First-principles data

When alpha-GaLiO2 ([0001] axis strained uniaxially by -1%) is calculated with PBEsol, the E_strain is 0.697 meV per atom and the σ (uniaxial, tension positive) is -2.056 GPa. When Li6O2ClBr (P4/mmm, #123) is calculated with HSE06@PBE, the computed smallest direct gap is 6.177 eV. When Mn2CoAgSb2 (R3m) (-3% uniaxial strain along [11-20]) is calculated with vdW-DF-C09, the average DOS within approximately ±0.2 eV of the Fermi level is 0.338 states/eV per atom, the spin polarization around the Fermi energy is 73.60 % and the largest atomic spin magnetic moment is 4.052 μB. When HfZn2Ge (P4/mmm) is calculated with LDA, the ΔHf is -0.4 eV per atom. We ran PBEsol on VNbO4 (P-4m2) (at 6 GPa) and found that its magnetization M is 0.3 μB/atom. We ran SevenNet-l3i5 (machine-learned potential) on NbAs2O6 (Pbca, #61) and found that its ΔHf is -1.6 eV per atom. We ran PBE on PtCuCo (P63/mmc, #194) and found that its magnetization M is 0.7 μB/atom. When a free-standing 2D crystal of ZrHf3Se8 (uniaxial strain εxx = +6%, x ∥ shortest lattice vector) is calculated with PBE, the hole conductivity effective mass (directional harmonic mean) is 0.177 mₑ, the E_strain is 26.51 meV per atom and the uniaxial stress (tension positive) is 3.310 N/m. We ran PET-OMAD-S+D3(BJ) (machine-learned potential) on Al4TeSeS2 (P3m1) (at 1.5 GPa) and found that its frequency of the lowest Γ-point optical mode (negative values denote imaginary frequencies) is 34.06 1/cm. When CuRu4Ta2Ti3 (P4mm, #99) is calculated with PBE (remark: doubtful: it includes the strain energy of another functional's geometry), the ΔHf is -0.5 eV per atom. Experimentally, CdTe (wurtzite, P63mc) has a band gap of 1.53 eV (nanostructure, micro-photoluminescence). When wurtzite CdTe (P63mc, #186) is calculated with rVV10, the computed smallest direct gap is 0.352 eV. As measured, unstrained SiC (3-layer polytype, F-43m) has a highest zone-centre phonon of 795 cm⁻¹ (Raman). When 4H-SiC (P63mc) (+2.25% biaxial strain in the (0001) plane, other dimensions held) is calculated with LDA (remark: without LO-TO splitting), the top zone-centre optical mode is 890 1/cm. When TiZrO4 (I41/amd, #141) (biaxial ε∥ = +1.5%, (100) plane) is calculated with rigid-ion Morse (force field), the E_strain is 3.218 meV per atom and the mean biaxial stress (tension positive) is 2.173 GPa. When GaScN2 (Pmmn, #59) (fixed ScInN2 cell) is calculated with PBE, the mean NN distance is 2.215 Å and the average Ga-site bond length (6 nearest neighbors) is 2.294 Å. When Ni3TeO6 (R3, #146) is calculated with PBE, the magnetization M is 0.2 μB/atom. We ran PBE+D3(BJ) on SnPtS2Se2 (P3m1) and found that its cell length a is 3.696 Å, its c lattice constant is 22.19 Å, its density is 6.777 g/cm^3 and its mean NN distance is 2.541 Å. When CrNbSi (P-62m) is measured, the density is 6.6 g/cm³ (Fe2P type, direct density measurement) and a = 6.598, c = 3.359 Å (Fe2P type, X-ray diffraction). When CrNbSi (P-62m, #189) is calculated with PBEsol, the density is 7.005 g/cm^3, the mean NN distance is 2.458 Å, the cell length a is 6.583 Å, the c lattice constant is 3.278 Å and the average Si-site bond length (9 nearest neighbors) is 2.521 Å. When NbTiCN (R3m, #160) is calculated with LDA (remark: doubtful: it includes the strain energy of another functional's geometry), the ΔHf is -1.3 eV per atom. When RbSnBr3 (Pm-3m) (-1% biaxial strain in the (111) plane) is calculated with GW (G₀W₀@PBE), the computed Eg is 1.2 eV. When a free-standing 2D crystal of CdF2 (εxx = +3.2%, other strain components zero, x ∥ shortest lattice vector) is calculated with RPBE, the valence band maximum below the vacuum level is 8.4 eV. We ran MACE-MPA-0 (machine-learned potential) on SnSb2S2Te2 (I-4m2, #119) and found that its atomic volume is 29 A^3/atom. We ran LDA on NbZrN2 (P3m1, #156) and found that its total DOS at the Fermi energy is 0.809 states/eV per atom and its Fermi-surface average of vF is 2.702 10⁵ m/s. When Ta4TiNbC2N4 (P3m1) is calculated with MACE-MPA-0 (machine-learned potential), the arithmetic mean of the Voigt and Reuss shear moduli is 97.67 GPa, the E_Hill is 265.1 GPa, the elastic tensor component C11 is 547.1 GPa, the elastic tensor component C12 is 235.6 GPa, the elastic tensor component C13 is 162.9 GPa and the elastic tensor component C33 is 563.2 GPa. When MoNbS4 (R3m, #160) is calculated with GFN1-xTB (tight binding), the frequency of the lowest Γ-point optical mode (negative values denote imaginary frequencies) is 19.68 1/cm. When Li2ReCl6 (R-3, #148) is calculated with LDA (remark: not the ground state), the frequency of the lowest Γ-point optical mode (negative values denote imaginary frequencies) is 100.7 1/cm. We ran r2SCAN on Al4ZnCdO8 (F-43m, #216) (20 GPa) and found that its atomic volume is 9 A^3/atom. When Mo2W3HfN6 (P-3m1, #164) (4 GPa) is calculated with r2SCAN, the computed Eg is 0.0 eV. We ran MACE-MPA-0 (machine-learned potential) on Al6P2NAs3 (P31m, #157) and found that its atomic volume is 20 A^3/atom. We ran PBEsol on V2Sc2GeSi (P4mm, #99) ([100] axis strained uniaxially by +1%) and found that its magnetization M is 0.1 μB/atom. Experimentally, MgNaAs (P4/nmm) has a volume of 23.26 Å³/atom (diffraction). When MgNaAs (P4/nmm, #129) is calculated with r²SCAN+rVV10, the atomic volume is 23 A^3/atom. We ran PBE on Fe6ZnSi (P2/m) and found that its cell length a is 2.519 Å, its cell parameter along the b axis is 7.745 Å, its c lattice constant is 4.974 Å, its density is 7.535 g/cm^3, its mean NN distance is 2.439 Å and its lattice parameter β (conventional cell) is 103.3 degrees. When NiSbTe4 (P2/m, #10) (uniaxially strained by +1.6% along [100], zero transverse strain) is calculated with PBE+D3(BJ), the mean NN distance is 2.703 Å, the smallest first-neighbour distance of nickel is 2.632 Å and the maximum first-shell Ni–neighbour separation r_max is 2.653 Å.